Calculations on Nb5Mo3 [P4/mmm] (at 1.5 GPa) with PBEsol (remark: without LO-TO splitting) yield a highest-frequency Γ mode without LO–TO splitting of 258 cm^-1.
With r2SCAN, we obtain for LaTiRh2Zn [I-4m2] (on the lattice of LaTiPt2Zn) (remark: without LO-TO splitting) a highest-frequency Γ mode without LO–TO splitting of 233 cm^-1.
Calculations on Mg2SbH [#129] with PBEsol (remark: without LO-TO splitting) yield a highest-frequency Γ mode without LO–TO splitting of 1132 cm^-1.
Calculations on TiNbMo3Al [Amm2] with PBEsol (remark: without LO-TO splitting) yield a highest-frequency Γ mode without LO–TO splitting of 342 cm^-1.
Calculations on Ir3Si2 [#164] with PET-OMAD-S (machine-learned potential) (remark: without LO-TO splitting) yield a highest-frequency Γ mode without LO–TO splitting of 384 cm^-1.
With MACE-MPA-0 (machine-learned potential), we obtain for AlB2-type ZrB2 [P6/mmm] (+1% biaxial strain in the (10-10) plane, other dimensions held) (remark: without LO-TO splitting) a highest-frequency Γ mode without LO–TO splitting of 713 cm^-1.
With LDA, we obtain for YAuTe2 [#166] (remark: without LO-TO splitting) a highest-frequency Γ mode without LO–TO splitting of 231 cm^-1.
Calculations on Ba3Zn2O5 [#71] with PBEsol (remark: without LO-TO splitting) yield a highest-frequency Γ mode without LO–TO splitting of 484 cm^-1.
With PBEsol, we obtain for LiMgP [R-3m] (remark: without LO-TO splitting) a highest-frequency Γ mode without LO–TO splitting of 373 cm^-1.
With PBEsol, we obtain for calcium fluoride (CaF2) [#189] (remark: without LO-TO splitting) a highest-frequency Γ mode without LO–TO splitting of 424 cm^-1. In the lab, CaF2 (fluorite, Fm-3m) shows a highest zone-centre phonon of 320 cm⁻¹ (Raman spectroscopy).
With r2SCAN, we obtain for Al4PAsSb2 [#115] (remark: without LO-TO splitting) a highest-frequency Γ mode without LO–TO splitting of 402 cm^-1.
With r2SCAN, we obtain for SnTaNbO6 [Cm] (-1% biaxial strain in the (001) plane) (remark: without LO-TO splitting) a highest-frequency Γ mode without LO–TO splitting of 857 cm^-1.
With HISS, we obtain for KAuO [#139] (remark: without LO-TO splitting) a highest-frequency Γ mode without LO–TO splitting of 576 cm^-1.
With r2SCAN, we obtain for FePd2Cu [#123] (under uniaxial strain of -0.75% in the [001] direction) (remark: without LO-TO splitting) a highest-frequency Γ mode without LO–TO splitting of 255 cm^-1.
Calculations on HfNH [#216] with PBEsol (remark: without LO-TO splitting) yield a highest-frequency Γ mode without LO–TO splitting of 1179 cm^-1.
With PET-OMAD-S (machine-learned potential), we obtain for SrAl2P2 [#194] (remark: without LO-TO splitting) a highest-frequency Γ mode without LO–TO splitting of 413 cm^-1.